With r2SCAN meta-GGA, we obtain for NiAs-type MnSb a net magnetic moment of 1.8 μB per atom. Measurements on MnSb (P63/mmc) find a saturation moment per atom of 1.76 μB (extrapolated to 0 K).
With DFT (PBE), we obtain for orthorhombic Mn₂FeSn (space group #40) a net magnetic moment of 1.4 μB per atom. In experiments on Mn2FeSn (alloy, P63/mmc), the saturation moment per atom is 1.045 μB (5 K, neutron powder diffraction).
With r2SCAN meta-GGA, we obtain for the (100) surface of D022 VAl3 (space group I4/mmm) (5.6 Å film) a net magnetic moment of 0.2 μB per atom.
With HSE06 hybrid DFT, we obtain for trigonal TiGeSi₂C₂Sn₂ (space group #156) a net magnetic moment of 0.3 μB per atom.
Calculations on tetragonal CrNbO₄ (space group #109) with HSE03 yield a net magnetic moment of 0.5 μB per atom.
Calculations on CdCl2-type NiCl₂ with LDA+U yield a net magnetic moment of 0.7 μB per atom.
With optB88-vdW, we obtain for tetragonal MoO₂(100) (thickness t = 9.3 Å) (remark: doubtful: the run may have ended in a false, metastable or unconverged electronic or spin state) a net magnetic moment of 0.4 μB per atom.
Calculations on hexagonal CoCu(112̄0) (space group #187) (thickness t = 3.7 Å) with WC yield a net magnetic moment of 0.9 μB per atom.
Calculations on the (010) surface of Cd2MnS3 (space group Imm2) (12.1 Å film) with DFT (PBEsol) yield a net magnetic moment of 0.8 μB per atom.
Calculations on tetragonal Mn₂CoNi(110) (space group #123) (thickness t = 4.0 Å) with DFT (PBE) yield a net magnetic moment of 2.2 μB per atom.
With DFT (PBE), we obtain for monoclinic FeCoB₂ (space group #11) a net magnetic moment of 0.3 μB per atom.
With DFT (PBE), we obtain for rhombohedral GdYSb₂ (space group #166) a net magnetic moment of 1.7 μB per atom.
Calculations on a thin (0001)-oriented layer of Fe (approximately 10 Å thick, with Co on the outermost Fe sites) with DFT (PBEsol) (remark: doubtful) yield a net magnetic moment of 0.7 μB per atom.
Calculations on monoclinic Co₃Pd₂(001) (space group #12) (thickness t = 12.3 Å) with DFT (PBEsol) yield a net magnetic moment of 1.2 μB per atom.
With WC, we obtain for orthorhombic CoNi₂Cu (space group #25) a net magnetic moment of 0.7 μB per atom.
Calculations on a thin (110)-oriented layer of Al (approximately 7 Å thick, with Fe on the outermost Al sites) with DFT (PBE) yield a net magnetic moment of 0.5 μB per atom.